| crystal | symmetry | case | functional | mean atomic volume [Å^3/atom] | lab value |
|---|---|---|---|---|---|
| CrTi5ZrN7 | R3m | - | GGA-PBEsol | 10 | - |
| C₄H₈N₁₀O₈ | P1̄, triclinic | +3% isotropic strain within the (001) plane | r2SCAN+D3(BJ) | 10 | unstrained C4H8N10O8 (P-1): volume = 9.79 Å³/atom (296 K, diffraction) |
| PbSnTeSe | Pmm2 | -1.5% uniaxial strain along [100] | GGA-PBEsol | 30 | - |
| MgCdZnSe3 | P63mc | at 6 GPa | r²SCAN | 24 | - |
| Ti₉Al₃C₂N | P3̄m1, trigonal | -3.6% isotropic strain within the (101̄0) plane | GGA-PBEsol | 13 | - |
| Pb₄SiGe₃ | R3m, rhombohedral | - | SCAN | 30 | - |
| IrNiZn₆ | Pmm2, orthorhombic | - | HISS | 13 | - |
| AlAsS2 | P2/c | at 3 GPa | PET-OMAD-S (machine-learned potential) | 18 | - |